According to DFT-PBE, the (11-20) surface of HgTiN2 in P3m1 (3.4 Å film) has an E$_{vac}$ − E$_{VBM}$ of 4.43 eV.
At the DFT-PBE level, the neutral Li interstitial in CuAu-I InAlAs$_2$ (pure-element reservoirs, 32-atom supercell) shows an E$_f$ of 0.22 eV.
At the DFT-PBE level, Y$_2$Sc$_3$In$_3$N$_8$ in Pmm2, no. 25 (remark: doubtful) shows a static k value of 62.8.
At the DFT-HSE06 level, Ba$_3$Sc$_2$O$_6$ in I4/mmm, no. 139 shows a computed E$_{gap}$ of 3.51 eV.
In experiments on YAsO4 (I41/a), a = 4.982, c = 11.207 Å (single crystal, single-crystal X-ray diffraction). In experiments on YAsO4 (chernovite, I41/amd), the density is 4.87 g/cm³. According to DFT-r2SCAN, scheelite-type YAsO4 in I41/a has a cell parameter a of 5.005 Å, a c of 11.21 Å, a crystal density of 5.389 g/cm³, a mean nearest-neighbor separation of 1.811 Å and a minimum interatomic distance of 1.706 Å.
According to PET-MAD-S 1.6 (machine-learned potential), the (11$\bar{2}$0) surface of SrHfSbBi in R3m, no. 160 (film 6.4 angstroms in thickness) has an E$_{surf}$ of 0.87 J/m².
According to optB88-vdW, the (100) surface of MnP-type ZrTe (film 7.4 angstroms in thickness) (remark: doubtful: it includes the strain energy of another functional's geometry) has an E$_{surf}$ of 1.18 J/m².
According to RPBE, the (11$\bar{2}$0) surface of hexagonal MoP (film 4.9 angstroms in thickness) has a work function φ of 4.48 eV.